Crystal	Symmetry	System	Functional	Remark	Result	lab value
ordered Cd0.25Hg0.5Zn0.25S0.5Se0.5	Pmm2, no. 25	-	DFT-r2SCAN	-	volume per atom 25.8 Å3/atom	-
Hf2Zr3SiCN3	Imm2	-	PET-MAD-S 1.6 (machine-learned potential)	-	Debye characteristic temperature from elastic data 527.2 K	-
Co2NiSi6	I4/mmm	-	DFT (LDA)	-	N(E) within ~0.2 eV of E_F 0.236 states/eV per atom	-
La3YAl4O12	Im-3m	-	DFT-PBE	-	volume per atom 10.9 Å3/atom	-
thenardite (Na2SO4)	Fddd	-	DFT-PBEsol	-	volume per atom 12.6 Å3/atom	volume 12.67 Å³/atom (diffraction)
(111) fluorite-type PbF2 surface	-	film thickness 13.8 Å	TPSS	-	IP 6.58 eV	-
(001) MnS2 surface	Pa-3, no. 205	film thickness 5.4 Å	DFT-PBEsol	-	work function Φ 4.75 eV	-
SnSiGeO6	P1, no. 1	neutral O vacancy defect (site 5 of 6), 27-atom cell, chemical potentials of the pure elements	DFT-r2SCAN	-	defect formation enthalpy ΔH_f 2.86 eV	-
Hf2Au3In3	P-4m2, no. 115	-	PET-MAD-S 1.6 (machine-learned potential)	-	volume per atom 19.6 Å3/atom	-
(010) In3PSb2 surface	Imm2, no. 44	film thickness 6.7 Å	revTPSS	-	electron affinity 4.52 eV	-
PtRu3Ni2Si3	Amm2, no. 38	-	MACE-MPA-0 (machine-learned potential)	-	polycrystalline shear modulus in the Voigt-Reuss-Hill approximation 82.25 GPa; Young's modulus E in the Hill approximation 219.4 GPa; ω_max(Γ) of the simulation cell 358.6 cm⁻¹; ν_VRH 0.334; longitudinal wave velocity of the polycrystalline aggregate 5.685 km s⁻¹; transverse wave speed c_T in a polycrystalline solid 2.838 km s⁻¹	-
(110) β-cristobalite SiO2 surface	I-42d, no. 122	film thickness 7.1 Å	PBE0@PBE	-	IP 9.79 eV	SiO2 (amorphous): ionisation energy 9.4 eV
In3Ga3TeSe5	Pm, no. 6	-	TPSS	doubtful: it includes the strain energy of another functional's geometry	alloy formation enthalpy from the P2/m parent compounds InGaTe2 and InGaSe2 11.14 meV/atom	-
TaTiC2	P4/mmm	(110) surface, 6.6 Å film	DFT-PBE	-	average distance from each atom to its closest neighbor 2.150 Å; film thickness (nucleus to nucleus) 4.527 Å; smallest interatomic separation 2.084 Å	-
NiAl	P4/mmm, no. 123	Ni-site Fe, 12.5% Fe-doped, under -1% (001) epitaxial strain	DFT-PBE	-	a-axis lattice constant 2.864 Å; unit cell dimension c 2.923 Å; average of the 8 shortest interatomic distances from the doping site 2.488 Å; volume change per atom -0.535 %	-
(110) face-centered cubic In surface	-	film thickness 9.8 Å	DFT-PBE	-	work function Φ 3.82 eV	In (tetragonal, In type, I4/mmm): work function 4.08 eV